First-principles data

Crystal & Symmetry & System & Functional & Remark & Result & measured \\
\hline
PdPt2Bi2 & R-3m & - & r2SCAN & - & bulk modulus 120 GPa & - \\
ZrI$_{4}$ & P2/c, monoclinic & - & the study of doping limits (r²SCAN+rVV10, against HSE06's band edges) & - & n-type doping limit below the conduction-band bottom -0.718 eV; p-type doping limit above the valence-band top -0.11 eV & - \\
(101) Sr$_{5}$Bi$_{2}$O$_{2}$ surface & P4/mmm, tetragonal & - & r2SCAN & may be polar & surface energy 0.79 J/m² & - \\
(112) RhCu$_{3}$ surface & I4/mmm, tetragonal & - & r2SCAN & - & adsorption energy of H2O by r2SCAN -0.55 eV; adsorption energy of NH3 by r2SCAN -1.08 eV; adsorption energy of H2O less that of NH3 by r2SCAN 0.53 eV & - \\
BaCaGa$_{4}$O$_{8}$ & Imm2, orthorhombic & - & r2SCAN & - & calculated least direct gap 3.79 eV & - \\
Al35GeAs36 & P-3m1 & - & r2SCAN & - & density 4.72 g/cm³; energy above competing phases 320 meV/atom; cohesive energy 3.52 eV/atom; states at Fermi level 0.14 per eV per atom & - \\
1T-HfS$_{2}$ & P$\bar{3}$m1, trigonal & Cl$_{\mathrm{S}}$ & the study of a defect in HSE06 (with r²SCAN+rVV10's lattice and size correction) & - & defect's donor level by HSE06, below the conduction-band bottom 0.15 eV; defect's deepest level by HSE06, from the nearer band edge 0.15 eV & - \\
(110) MnCo$_{5}$Al$_{4}$ surface & P4/mmm, tetragonal & - & RPBE & on (110), next to Al, Co and Mn & energy of N2's fragments side by side in RPBE -1.31 eV & - \\
(110) tetragonal TlInSe$_{2}$ surface & - & - & r2SCAN & - & surface energy 0.16 J/m² & - \\
(10$\bar{1}$) Nb$_{2}$S$_{3}$ surface & P2$_{1}$/m, monoclinic & - & the study of adsorption in HSE06+D4 (starting from r²SCAN's structures) & - & adsorption energy of H by HSE06+D4 0.52 eV & - \\
Zr2AlC MAX phase & P63/mmc & compare: mixture & PBEsol & - & volume in PBEsol 16.99 Å³ per atom; formation energy in PBEsol -0.707 eV per atom & - \\
(111) ordered TiGa$_{0.5}$Al$_{0.5}$ surface & P4/mmm, tetragonal & slab: large & RPBE & - & adsorption energy of Cl by RPBE -2.023 eV & - \\
La$_{3}$Pt$_{4}$Zn$_{7}$ & Immm, orthorhombic & - & r2SCAN & - & bulk modulus 89 GPa & - \\
ZnAlPS & Pca21 & - & r2SCAN & - & calculated band gap 2.93 eV & - \\
half-Heusler LiMgSb & - & - & r²SCAN+rVV10 & - & energy of formation -0.69 eV per atom & - \\
α-Ta & - & compare: structure & LDA against the same structure relaxed again & - & energy in LDA above the lower structure in its try's report -28 meV per atom & - \\
Sc2Ti4O9 & P-3c1 & - & r2SCAN & the magnetic order is undecided & net moment 0.14 μB per atom & - \\
Na$_{2}$ZrI$_{6}$ & R$\bar{3}$, rhombohedral & - & HSE06 & - & calculated band gap 2.64 eV & - \\
Pa$_{2}$VS$_{6}$ & C2/m, monoclinic & - & r²SCAN+rVV10 & - & volume 20.2 Å³ per atom & - \\
ZrTiTe4 & P2/m & - & r²SCAN+D4 & - & shear modulus 18 GPa; Young's modulus 44 GPa & - \\
Au4Ga & P21/m & - & r2SCAN & - & energy of formation -0.05 eV per atom & - \\
(101) Cd$_{2}$SbBr surface & I$\bar{4}$2d, tetragonal & - & HSE06, as a correction to r²SCAN+rVV10 & from the mean of two faces 0.3 eV apart & ionisation energy by HSE06 5.57 eV; electron affinity by HSE06 at the most stable face 4.30 eV & - \\
Bi2MgSnO6 & R3 & - & G₀W₀@r²SCAN (with r²SCAN's spin-orbit coupling added) & - & calculated least direct gap by G0W0 with spin-orbit coupling 4.37 eV; calculated excess of the least direct gap over the band gap by G0W0 with spin-orbit coupling 0.27 eV & - \\
hexagonal CsMnF$_{3}$ & - & Vac$_{\mathrm{Mn}}^{0}$ & r²SCAN+U & - & change of the net moment by a vacancy 3 μB & - \\
In$_{5}$SnSb$_{3}$Te & P1, triclinic & - & r²SCAN+rVV10 & 38% if the elements aren't told apart & share of the equilibrium shape on its main form of face 15 % & - \\
Cs$_{4}$TlBi$_{3}$ & P2$_{1}$/c, monoclinic & - & r²SCAN+rVV10 & - & energy of formation -0.48 eV per atom & - \\
Cu$_{2}$ZnSiS$_{4}$ & Pc, monoclinic & - & HSE06 & - & volume 18.4 Å³ per atom & Cu2ZnSiS4 (Pmn21): volume 18.26 Å³/atom (296 K, diffraction) \\
Bi$_{2}$Sn$_{3}$Se$_{6}$ & R$\bar{3}$m, rhombohedral & - & HSE06 & - & energy of formation -0.39 eV per atom & - \\
(210) CaZn$_{11}$ surface & I4$_{1}$/amd, tetragonal & - & RPBE & - & adsorption energy of whole CO2 in RPBE -0.16 eV & - \\
α-SrTa$_{2}$O$_{6}$ & - & - & r²SCAN+rVV10 & - & volume 13.0 Å³ per atom & volume 13.12 Å³/atom (diffraction) \\
CaMn$_{8}$O$_{16}$ & Pc, monoclinic & - & a learned potential, on slabs that it relaxed and DFT didn't & - & mean surface energy of the equilibrium shape, from slabs that a learned potential relaxed and DFT didn't 1.04 J/m²; share of the equilibrium shape on its main form of face, from slabs that a learned potential relaxed and DFT didn't 25 %; flatness of the equilibrium shape, from slabs that a learned potential relaxed and DFT didn't 1.06; elongation of the equilibrium shape, from slabs that a learned potential relaxed and DFT didn't 1.59; sphericity of the equilibrium shape, from slabs that a learned potential relaxed and DFT didn't 0.89 & - \\
ordered Ni$_{3}$Ge$_{0.5}$Si$_{0.5}$ & P4/mmm, tetragonal & - & r2SCAN & the magnetic order is undecided & largest atomic moment 0.06 μB; magnetisation 0.03 T; size of the spin polarisation at Fermi level 40 %; lead of parallel spins over the best other order 0.0 meV per magnetic atom & - \\